Computed values

Mg5Cu in P-62m
functional: LDA
mean atomic volume: 18.8 Å³/atom

ordered In₀.₇₅Ga₀.₂₅Se₀.₇₅S₀.₂₅ in Cm
functional: HSE06+D3(BJ)
mean atomic volume: 26.3 Å³/atom

Cu₂FePd₃ in P4/mmm
functional: HSE06
mean atomic volume: 13.7 Å³/atom

NiTi₂ in I4/mmm, +1.2% equibiaxial strain in (001)
functional: HSE06
mean atomic volume: 14.5 Å³/atom
observed: unstrained NiTi2 (Fd-3m): volume 15.11 Å³/atom (diffraction)

Mg2ZnO3 in Immm
functional: PET-OMat-S (machine-learned potential)
mean atomic volume: 9.8 Å³/atom

ordered Ga₀.₄Al₀.₆P₀.₆As₀.₄ in R3m, -1% equibiaxial strain in (0001)
functional: MACE-MPA-0 (machine-learned potential)
mean atomic volume: 21.5 Å³/atom

RhLaGe in P4/nmm
functional: PBEsol
mean atomic volume: 21.1 Å³/atom

Mg₅SrN₂Sb₂ in I4/mmm
functional: N12
mean atomic volume: 17.8 Å³/atom

Cd₅Mg₂Te₇ in Imm2
functional: PET-OMat-S (machine-learned potential)
mean atomic volume: 35.8 Å³/atom

PtRhTa in P6₃/mmc
functional: OFR2
mean atomic volume: 15.4 Å³/atom

MgCaSbCl in R3̄m
functional: PET-OMAD-S+D3(BJ) (machine-learned potential)
mean atomic volume: 25.3 Å³/atom

CuScHf in P4/nmm
functional: r2SCAN
mean atomic volume: 19.2 Å³/atom

Zn₂CdS₂Se in C222, +1% equibiaxial strain in (001)
functional: Stillinger-Weber (force field)
remark: doubtful: it relaxed to a cell whose proportions differ from the given one's by over 8%
mean atomic volume: 21.5 Å³/atom

CdNiC2O6 in R-3, +2% biaxial strain in the (0001) plane
functional: r2SCAN
mean atomic volume: 10.3 Å³/atom

In₃Hg₂Na₃Te₈ in P4̄
functional: MACE-MPA-0 (machine-learned potential)
mean atomic volume: 38.4 Å³/atom

Pt₂PbSrBa₂O₆ in Cm, -0.8% equibiaxial strain in (010)
functional: r2SCAN
mean atomic volume: 16.4 Å³/atom

Pt₂TiSSe₅ in P3m1
functional: r²SCAN+D3(BJ)
mean atomic volume: 21.2 Å³/atom

ordered Sn₀.₂₅Si₀.₇₅ in P3m1, -1% uniaxial strain parallel to [0001]
functional: PET-OMat-S (machine-learned potential)
mean atomic volume: 23.8 Å³/atom

KCO₂H in Cmcm
functional: SevenNet-0 (machine-learned potential)
mean atomic volume: 14.6 Å³/atom

chalcopyrite ZnGeAs₂
functional: PET-OMat-S (machine-learned potential)
mean atomic volume: 23.6 Å³/atom
observed: volume 22.40 Å³/atom (diffraction)

TiPtTe4 in P-3m1
functional: rVV10
mean atomic volume: 27.8 Å³/atom

Ga2AlP3 in I-4m2, at 3 GPa
functional: GFN1-xTB (tight binding)
mean atomic volume: 21.2 Å³/atom

MgHgTe2 in Amm2
functional: r²SCAN0
mean atomic volume: 33.9 Å³/atom

VZrTa₂N₄ in P4mm
functional: MACE-MPA-0 (machine-learned potential)
remark: not the ground state
mean atomic volume: 10.8 Å³/atom